compound & space group & system & measured & method & V/N [Å³/atom] \\
\hline
vanadium & Im$\bar{3}$m & at a pressure of 4 GPa & V (Im-3m) at ambient pressure: volume 13.78 Å³/atom (diffraction) & PBEsol & 12.7 \\
GeSi$_3$ & Fmm2 & uniaxial [100] strain of +2% & - & Tersoff (force field) & 22.2 \\